Simulation summary

DFT-r2SCAN gives tetragonal CdPb3S5Sn (space group I4mm) (remark: doubtful: the gap is so narrow that the bands may be inverted) a direction-averaged hole mass m_h (harmonic mean) of 0.167 mₑ.
rigid-ion Morse (force field) predicts that tetragonal O6SnSr2Ti (space group P4/mmm) (under 7.5 GPa pressure) has a cell volume per atom of 12.2 Å³ per atom.
DFT-PBE gives tetragonal HfNbO6Sr2 (space group P4/mmm) a near-Fermi-level density of states (DOS, window half-width ≈ 0.2 eV) of 0.245 states/eV per atom.
DFT-PBE gives HfGeSi2O8 (space group I-4m2) a D_calc of 5.735 g/cm^3, a mean nearest-neighbour (NN) spacing of 1.718 angstrom, a lattice parameter a of 6.459 angstrom, a unit cell dimension c of 6.042 angstrom and a mean distance d_avg of the 8 nearest atoms from the Ge site of 2.134 angstrom.
Experiment gives O2Si (P42/mnm) a volume of 7.77 Å³/atom (diffraction). DFT-PBE predicts that stishovite (O2Si) has a cell volume per atom of 8.0 Å³ per atom.
PET-OMAD-S (machine-learned potential) gives trigonal InN3Y2 (space group P-3m1) (-1% axial strain in the [0001] direction) a strain energy of 1.185 meV atom⁻¹ and a stress along the uniaxial loading direction (positive for tension) of -2.711 GPa.
DFT-PBE gives orthorhombic Ge2HfO8Si (space group Immm) a D_calc of 6.493 g/cm^3, a mean nearest-neighbour (NN) spacing of 1.871 angstrom, a lattice parameter a of 5.926 angstrom, a b lattice parameter of 6.325 angstrom, a unit cell dimension c of 6.548 angstrom and a mean distance d_avg of the 6 nearest atoms from the Hf site of 2.058 angstrom.
PET-OMat-S+D3(BJ) (machine-learned potential) gives trigonal Hf2S3Se (space group P3m1) a formation energy per atom of -1.61 eV/atom.